{"compound": "BeCdSn2SbAs3", "space_group": "Cm", "system": "-3.6% biaxial strain in the (001) plane", "method": "HSE06", "remark": "doubtful: the gap is so narrow that the bands may be crossed or inverted", "calculated direct gap Eg,dir [eV]": 0.435}
{"compound": "ordered Mg₀.₂₅Zn₀.₇₅S", "space_group": "P3m1", "method": "PBEsol", "calculated direct gap Eg,dir [eV]": 2.256, "experiment": "Mg0.25Zn0.75S (alloy, P63mc): band gap 3.95 eV (film, 300 K, optical transmission)"}
{"compound": "NbRuBi", "space_group": "F-43m", "method": "HSE06", "calculated direct gap Eg,dir [eV]": 2.241, "hole effective mass (harmonic mean over directions) [m₀]": 0.588, "G_VRH [GPa]": 60.02, "polycrystalline Young's modulus (Hill) [GPa]": 161.6, "C11 [GPa]": 272.9, "C12 [GPa]": 126.6}
{"compound": "CsK₄CuO₂Se", "space_group": "P4/mmm", "system": "under uniaxial strain of +0.75% in the [001] direction", "method": "HISS", "calculated direct gap Eg,dir [eV]": 3.118}